DFT results

In the lab, NaCaAsO4 (Pnma) shows a = 11.486, b = 6.662, c = 5.241 Å (173 K, diffraction, on the paper's own axes). According to DFT (PBE), NaCaAsO<sub>4</sub> (space group Pnma) ((001) in-plane biaxial strain of +3%) has a lattice constant a of 11.95 Å, a lattice constant b of 6.929 Å, a lattice constant c of 5.191 Å, a density of 3.120 g/cm³, a mean distance to the nearest neighbour of 1.915 Å and a shortest distance from O to its first shell of neighbours of 1.703 Å.